Computed values

DFT-r2SCAN run on Au3PSSe3 in Cm (remark: without LO-TO splitting) finished: highest optical phonon frequency at Γ = 432 cm⁻¹
PET-MAD-S 1.6 (machine-learned potential) run on NbWRuC₃ in #38 (remark: without LO-TO splitting) finished: highest optical phonon frequency at Γ = 594 cm⁻¹
rVV10 run on CuCN in #183 (remark: without LO-TO splitting) finished: highest optical phonon frequency at Γ = 2188 cm⁻¹
DFT-PBEsol run on BaPdAu₂ in #166 (remark: without LO-TO splitting) finished: highest optical phonon frequency at Γ = 179 cm⁻¹
DFT (LDA) run on GeSe in #156 (remark: without LO-TO splitting) finished: highest optical phonon frequency at Γ = 249 cm⁻¹; vs experimental value: GeSe (gamma, hexagonal layered, P63mc): highest zone-centre phonon 269 cm⁻¹ (Raman spectroscopy)
PET-OMAD-S (machine-learned potential) run on In3GaAs4 in P-4m2, -0.75% biaxial strain in the (110) plane (remark: without LO-TO splitting) finished: highest optical phonon frequency at Γ = 237 cm⁻¹
SevenNet-0 (machine-learned potential) run on ZrRuFeSi in #216 (remark: without LO-TO splitting) finished: highest optical phonon frequency at Γ = 268 cm⁻¹
PET-MAD-S 1.6 (machine-learned potential) run on In2C in P63/mmc (remark: without LO-TO splitting) finished: highest optical phonon frequency at Γ = 461 cm⁻¹
DFT-PBEsol run on OsRuFe₂P₈ in #12, +2% uniaxial strain along [001] (remark: without LO-TO splitting) finished: highest optical phonon frequency at Γ = 499 cm⁻¹
DFT (LDA) run on MnS₂ in #166 (remark: doubtful; without LO-TO splitting) finished: highest optical phonon frequency at Γ = 357 cm⁻¹; vs experimental value: MnS2 (pyrite, Pa-3): highest zone-centre phonon 480 cm⁻¹ (powder, Raman scattering in diamond anvil cell)
DFT-r2SCAN run on W₂RuNi in #25 (remark: without LO-TO splitting) finished: highest optical phonon frequency at Γ = 236 cm⁻¹
SevenNet-0 (machine-learned potential) run on NiZrF₆ in #148 (remark: without LO-TO splitting) finished: highest optical phonon frequency at Γ = 612 cm⁻¹